## monoclinic lutetium molybdate (C2/c)
r2SCAN results
enthalpy of formation: -2.70 eV/atom

## orthorhombic barium yttrium nickel oxide BaY2NiO5 (Immm)
r2SCAN+U+rVV10 results
enthalpy of formation: -3.14 eV/atom

## hexagonal Sc-Cu-Be compound Sc3Cu2Be13 (P6/mmm)
PBE results
shear modulus of elasticity: 83 GPa
modulus of elasticity: 200 GPa

## tetragonal barium manganese copper arsenide BaMnCuAs2 (P42/mmc)
r2SCAN results
calculated density: 6.07 g/cc
E_hull (compound itself excluded from the hull): 8 meV/atom
cohesive energy per atom: 3.78 eV/atom
total density of states (TDOS) at EF: 0.25 per eV per atom

## hexagonal calcium hydroxychloride (P63mc)
AFQMC on cohesion (against r2SCAN) results
AFQMC correction to E_coh: -0.08 eV/atom

## rhombohedral Al2TeS2 (R3m)
HSEsol results
net spin moment: 0.00 μB per atom

## SrZnO2 (I-42d)
PBE results
net spin moment: 0.00 μB per atom

## GdVC2 (P63/mmc)
r2SCAN results
E_hull (compound itself excluded from the hull): 37 meV/atom

## orthorhombic gadolinium monosilicide (Pnma)
PBE results
net spin moment: 0.00 μB per atom
measured: saturation moment per atom = 3.65 μB (single crystal, in a saturating field, 4.2 K, pulsed-field magnetization up to 40 T)

## trigonal sodium hafnium rhenium hydride NaHfReH6 (P3m1)
r2SCAN results
cell volume per atom: 10.5 Å^3/atom

## scheelite-type potassium perrhenate
HSE06 results
theoretical minimum direct band gap: 5.88 eV
theoretical SOC-corrected band gap: 5.85 eV
calculated density: 4.50 g/cc
E_hull (compound itself excluded from the hull): -207 meV/atom
measured: density = 4.68 g/cm³ (tetragonal)

## rhombohedral Sr3ThAs2Te2 (R-3m)
r2SCAN+rVV10 results
net spin moment: 0.00 μB per atom

## CuMn2GaTe4 (I-42m)
r2SCAN+rVV10 results
cell volume per atom: 28.7 Å^3/atom

## BaSrAuBi (P4/nmm)
r2SCAN results
Au Bader charge: -1.10 e

## orthorhombic mercury gold selenide HgAu2Se2 (Cmce)
r2SCAN+rVV10 results
first-step O2 uptake by mass: 3.5 %

## CeThN3 (C2/m)
HSE06 results
theoretical minimum direct band gap: 1.21 eV